DFT results

According to MS0, the (110) surface of CaPtAl4 (space group Cmcm) (8.1 Å film) has a calculated E_g of 0.00 eV.
At the r²SCAN level, HfMo2N3 (space group P6_322, No. 182) shows a calculated E_g of 0.00 eV.
At the HSE12s level, a film, in (001) orientation, of PdIn (thickness ≈ 10 Å) shows a calculated E_g of 0.00 eV.
At the HSEsol level, the (11-20) facet of BaIrAlO6 (space group P312, No. 149) (10.1 Å thick) shows a calculated E_g of 1.08 eV.
According to r²SCAN, the (010) facet of U2CrN3 (space group Immm, No. 71) (3.7 Å thick) has a calculated E_g of 0.00 eV.
At the r²SCAN level, MgZn3SSe3 (space group P3m1, No. 156) shows a calculated E_g of 2.20 eV.
According to PBEsol, the (100) facet of FeCoPd2 (space group I4/mmm, No. 139) (5.6 Å thick) has a calculated E_g of 0.00 eV.
According to HSE06, the (110) facet of Sr2Ir (space group Fm-3m, No. 225) (10.1 Å thick) has a calculated E_g of 0.00 eV.
According to HISS, the (110) facet of Mn2FeSn (space group F-43m, No. 216) (4.2 Å thick) has a calculated E_g of 0.00 eV.
At the HSE06 level, a film, in (0001) orientation, of Ag3Cu (thickness ≈ 9 Å) shows a calculated E_g of 0.00 eV.
According to HISS+SOC, the (010) facet of Ga2AlAs3 (space group Cc, No. 9) (6.9 Å thick) has a calculated E_g of 2.23 eV.
According to HSE12, Sn8C4AsPSe2 (space group Imm2, No. 44) has a calculated E_g of 0.00 eV.
According to HSE06, the (10-11) facet of YBiO3 (space group R-3, No. 148) (9.8 Å thick) has a calculated E_g of 3.80 eV. In experiments on YBiO3 (defective fluorite-type cubic, Fm-3m), the smallest direct gap is 3.6 eV (film, spectroscopic ellipsometry and optical transmission).
According to r²SCAN, Cu10Al3ZnGa2 (space group Amm2, No. 38) has a calculated E_g of 0.00 eV.
At the optB86b-vdW level, the (11-20) facet of Ag3Te (space group P6_3/mmc, No. 194) (9.2 Å thick) shows a calculated E_g of 0.00 eV.
According to HSE06+D3(BJ), a sheet of PtNb2S4Se2 (space group C2/m) (2 layers) has a calculated E_g of 0.00 eV.
According to HSE06, the (010) surface of HfZr3S6 (space group C2/m) (10.7 Å film) has a calculated E_g of 0.00 eV.
At the HSE06 level, Ca2Ni (space group Pnma, No. 62) shows a calculated E_g of 0.00 eV.
At the HSE06 level, the (010) facet of ScAgF4 (space group P2_1/c, No. 14) (5.2 Å thick) shows a calculated E_g of 5.25 eV.
According to LDA, the (010) surface of Mo2P3As (space group Cm) (4.7 Å film) has a calculated E_g of 0.00 eV.
According to WC, the (110) facet of TiVC (space group I-42d, No. 122) (4.8 Å thick) has a calculated E_g of 0.00 eV.
At the HSEsol level, NbCo2Te3 (space group P2_1/m, No. 11) shows a calculated E_g of 0.00 eV.
At the r2SCAN+rVV10 level, the (110) surface of TiPdNiGa (space group F-43m) (8.5 Å film) shows a calculated E_g of 0.00 eV.
At the r²SCAN level, the (11-20) facet of ZrAuIn (space group P6_3mc, No. 186) (4.6 Å thick) shows a calculated E_g of 0.00 eV.